First-principles data

According to r²SCAN+rVV10, quasi-harmonic to first order, YIn3S6 (P21/m) has a mean linear thermal expansion at 300 K by r2SCAN of 11.4 10⁻⁶/K, a mean linear thermal expansion from 300 to 1000 K by r2SCAN of 12.1 10⁻⁶/K, a mean Grüneisen parameter at 300 K by r2SCAN of 1.41 and a thermal pressure coefficient at 300 K by r2SCAN of 2.49 MPa/K. According to r²SCAN, quasi-harmonic to first order, stannite Cu2BeSnS4 has a mean linear thermal expansion at 300 K by r2SCAN of 9.6 10⁻⁶/K, a mean linear thermal expansion from 300 to 1000 K by r2SCAN of 10.9 10⁻⁶/K, a mean Grüneisen parameter at 300 K by r2SCAN of 1.18 and a thermal pressure coefficient at 300 K by r2SCAN of 2.32 MPa/K. At the r²SCAN, quasi-harmonic to first order level, WGeAs (#12) shows a mean linear thermal expansion at 300 K by r2SCAN of 6.5 10⁻⁶/K, a mean linear thermal expansion from 300 to 1000 K by r2SCAN of 6.9 10⁻⁶/K, a mean Grüneisen parameter at 300 K by r2SCAN of 1.36 and a thermal pressure coefficient at 300 K by r2SCAN of 3.12 MPa/K. According to r²SCAN, quasi-harmonic to first order, the nickel palladium telluride NiPdTe (#62) has a mean linear thermal expansion at 300 K by r2SCAN of 16.4 10⁻⁶/K, a mean linear thermal expansion from 300 to 1000 K by r2SCAN of 17.0 10⁻⁶/K, a mean Grüneisen parameter at 300 K by r2SCAN of 2.54 and a thermal pressure coefficient at 300 K by r2SCAN of 6.13 MPa/K. According to r²SCAN, quasi-harmonic to first order, the lanthanum indium oxide La3In5O12 (#230) has a mean linear thermal expansion at 300 K by r2SCAN of 7.6 10⁻⁶/K, a mean linear thermal expansion from 300 to 1000 K by r2SCAN of 8.7 10⁻⁶/K, a mean Grüneisen parameter at 300 K by r2SCAN of 1.29 and a thermal pressure coefficient at 300 K by r2SCAN of 2.93 MPa/K. According to r²SCAN, quasi-harmonic to first order, LaAsS (Pnma) has a mean linear thermal expansion at 300 K by r2SCAN of 10.9 10⁻⁶/K, a mean linear thermal expansion from 300 to 1000 K by r2SCAN of 11.4 10⁻⁶/K, a mean Grüneisen parameter at 300 K by r2SCAN of 1.51 and a thermal pressure coefficient at 300 K by r2SCAN of 2.45 MPa/K. According to r²SCAN, quasi-harmonic to first order, Sc3TiO6 (Ia-3) has a mean linear thermal expansion at 300 K by r2SCAN of 7.4 10⁻⁶/K, a mean linear thermal expansion from 300 to 1000 K by r2SCAN of 8.9 10⁻⁶/K, a mean Grüneisen parameter at 300 K by r2SCAN of 1.51 and a thermal pressure coefficient at 300 K by r2SCAN of 4.07 MPa/K. At the r²SCAN, quasi-harmonic to first order level, intermetallic Mg2IrCu3 (#166) shows a mean linear thermal expansion at 300 K by r2SCAN of 12.0 10⁻⁶/K, a mean linear thermal expansion from 300 to 1000 K by r2SCAN of 12.7 10⁻⁶/K, a mean Grüneisen parameter at 300 K by r2SCAN of 1.69 and a thermal pressure coefficient at 300 K by r2SCAN of 4.57 MPa/K. At the r²SCAN, quasi-harmonic to first order level, ordered VW0.5Mo0.5 (#225) shows a mean linear thermal expansion at 300 K by r2SCAN of 6.4 10⁻⁶/K, a mean linear thermal expansion from 300 to 1000 K by r2SCAN of 7.0 10⁻⁶/K, a mean Grüneisen parameter at 300 K by r2SCAN of 1.73 and a thermal pressure coefficient at 300 K by r2SCAN of 4.66 MPa/K. As measured, Zn3V2O8 (Cmce) has a linear thermal expansion coefficient of 18.1 10⁻⁶/K (298 to 873 K, mean coefficient). At the r²SCAN, quasi-harmonic to first order level, Zn3V2O8 (Cmce) shows a mean linear thermal expansion at 300 K by r2SCAN of 10.5 10⁻⁶/K, a mean linear thermal expansion from 300 to 1000 K by r2SCAN of 11.8 10⁻⁶/K, a mean Grüneisen parameter at 300 K by r2SCAN of 1.41 and a thermal pressure coefficient at 300 K by r2SCAN of 3.98 MPa/K. In the lab, Hf2PbC (P63/mmc) shows a linear thermal expansion coefficient of 8.3 10⁻⁶/K (211 MAX phase, polycrystal, dilatometry). At the r²SCAN, quasi-harmonic to first order level, Hf2PbC (P63/mmc) shows a mean linear thermal expansion at 300 K by r2SCAN of 7.4 10⁻⁶/K, a mean linear thermal expansion from 300 to 1000 K by r2SCAN of 7.9 10⁻⁶/K, a mean Grüneisen parameter at 300 K by r2SCAN of 1.44 and a thermal pressure coefficient at 300 K by r2SCAN of 2.92 MPa/K. In experiments on ScAlO3 (Pnma), the linear thermal expansion coefficient is 9 10⁻⁶/K (283 to 1373 K, high-temperature X-ray powder diffraction). At the r²SCAN, quasi-harmonic to first order level, scandium aluminate perovskite shows a mean linear thermal expansion at 300 K by r2SCAN of 7.2 10⁻⁶/K, a mean linear thermal expansion from 300 to 1000 K by r2SCAN of 9.1 10⁻⁶/K, a mean Grüneisen parameter at 300 K by r2SCAN of 1.53 and a thermal pressure coefficient at 300 K by r2SCAN of 4.74 MPa/K.